Simulation summary

| Crystal | Space group | System | Theory | Remark | Result | measured |
|---|---|---|---|---|---|---|
| tetragonal GaLu4Mg3 | P4/mmm, tetragonal | - | OFR2 | - | calculated energy gap 0.00 eV | - |
| monoclinic Se4TiZr | P2/m, monoclinic | -2% uniaxial strain along [010] | HSE06+D3(BJ) | - | calculated energy gap 0.00 eV | - |
| cubic AlBaCaO6Ru | F-43m, cubic | - | DFT-PBEsol | not the ground state | net magnetization 0.26 μB/atom | - |
| rhombohedral Al2As4Ga5Sb3 | R3m, rhombohedral | - | DFT-r2SCAN | - | cell parameter a 4.159 Å; c-axis length 71.37 Å; ρ_calc 4.974 g/cm³; mean NN distance 2.507 Å | - |
| Mg4Sn3GeAs8 | P1 | +2% uniaxial strain along [001] | DFT-PBEsol | - | direction-averaged hole mass mh (harmonic mean) 0.159 m_0; E_strain 1.733 meV/atom; axial stress under uniaxial loading (tensile positive) 1.071 GPa | - |
| monoclinic N8Si5Sn | Pm, monoclinic | - | PET-OMat-S (machine-learned potential) | - | mean atomic volume 11.5 Å3/atom | - |
| PbZn3SSe3 | P3m1 | - | DFT-HSE06 | - | mean atomic volume 25.4 Å3/atom | - |
| tetragonal Al3Co4Si | P4/mmm, tetragonal | at 10 GPa | PBEsol+SOC | - | N(E) within ~0.2 eV of EF 0.529 states/eV per atom; maximum spin magnetic moment on a single atom 0.400 Bohr magnetons; highest atom-resolved orbital moment mL in absolute value 0.012 Bohr magnetons | - |
| orthorhombic Au2I4RbTl | I222, orthorhombic | - | PET-OMAD-S (machine-learned potential) | without LO-TO splitting | highest optical phonon frequency at Γ 192 cm^-1 | - |
| orthorhombic As3In5S3 | Pmm2, orthorhombic | - | r²SCAN+D3(BJ) | doubtful: it includes the strain energy of another functional's geometry | formation energy from the elements -0.54 eV per atom | - |
| orthorhombic CsKNb2O6 | Amm2, orthorhombic | - | DFT-PBEsol | - | electron effective mass 0.62 m_0 | - |
| CuAl2-type FeGe2 | - | +1.5% uniaxial strain along [001] | DFT-PBEsol | - | 589 nm reflectivity 49.34 %; n at 589 nm 3.963; extinction coefficient k at 589 nm 2.580; n at 193 nm 1.195; extinction coefficient k at 193 nm 3.085 | - |
| IrBiS | P213 | -3.6% uniaxial strain along [001] | DFT-PBEsol | - | electron effective mass 0.39 m_0 | - |
| monoclinic Cd6S3Se4Sn | Cm, monoclinic | +2% biaxial strain in the (001) plane | BLYP | - | N(E) within ~0.4 eV of EF 0.079 states/eV per atom | - |
| cubic MnS | Fm-3m, cubic | - | DFT-r2SCAN | not the ground state | mean atomic volume 17.8 Å3/atom | volume 17.82 Å³/atom (diffraction) |
| monoclinic O4SnTi | Cc, monoclinic | - | SCAN | - | electron effective mass 3.95 m_0 | - |
| monoclinic Co5Fe2Ni3 | C2/m, monoclinic | - | DFT-PBEsol | - | N(E) within ~0.2 eV of EF 0.974 states/eV per atom; spin polarisation near the Fermi level -66.89 %; maximum spin magnetic moment on a single atom 2.577 Bohr magnetons | - |
| cubic CoCu4Nb | F-43m, cubic | -3% biaxial strain in the (001) plane | DFT-PBEsol | - | E_strain 25.55 meV/atom; average in-plane stress (σxx + σyy)/2 (tensile > 0) -11.84 GPa | - |
| orthorhombic I4Na2Pb | Imma, orthorhombic | - | DFT-PBEsol | - | formation energy from the elements -1.11 eV per atom | - |
| monoclinic NbSe5W | P2_1/m, monoclinic | - | r²SCAN+rVV10 | - | cell parameter a 9.456 Å; cell length b 3.446 Å; c-axis length 10.25 Å; ρ_calc 7.239 g/cm³; mean NN distance 2.510 Å; angle β between the conventional lattice vectors a and c 112.7 deg | - |
| KMnVF6 | P312 | - | EV93 | - | calculated energy gap 0.55 eV | - |
| tetragonal AgAu2Bi2In | P-4m2, tetragonal | - | DFT-r2SCAN | - | N(E) within ~0.2 eV of EF 0.371 states/eV per atom | - |
| chalcopyrite AgGaS2 | I-42d, tetragonal | - | DFT-HSE06 | - | mean atomic volume 21.7 Å3/atom | volume 21.30 Å³/atom (diffraction) |
| CeNiMg3Al | Cmcm | - | optB88-vdW+SOC | - | net magnetization 0.12 μB/atom | - |
| tetragonal Ba2FeNbO6 | P4/mmm, tetragonal | P4/mmm order with 67% unlike pairs | DFT-PBEsol | - | mean atomic volume 13.0 Å3/atom | - |
| chloranil (C6Cl4O2) | - | +4.5% biaxial strain in the (001) plane | HSE06+D3 | - | calculated energy gap 2.64 eV | - |
| rhombohedral PtS6SnTi | R3, rhombohedral | +1% biaxial strain in the (0001) plane | r²SCAN+D3(BJ) | - | calculated energy gap 0.67 eV | - |
| NiCr2TiO6 | R3 | - | DFT-HSE06 | - | net magnetization 0.40 μB/atom | - |
| HfZr2S3Te3 | Cm | at 3 GPa | r²SCAN+D3(BJ) | - | calculated energy gap 0.00 eV | - |
| orthorhombic Pt5Rh | Cmmm, orthorhombic | - | DFT-PBEsol | - | bulk modulus B 289 GPa | - |
| Hf3Fe2Ni | I4/mmm | I4/mmm order with 67% unlike pairs | DFT-HSE06 | - | N(E) within ~0.4 eV of EF 0.453 states/eV per atom | - |
| orthorhombic Ta3W | Immm, orthorhombic | - | MGGAC | - | N(E) within ~0.2 eV of EF 0.860 states/eV per atom; average electron speed at the Fermi level 5.152 10⁵ m/s | - |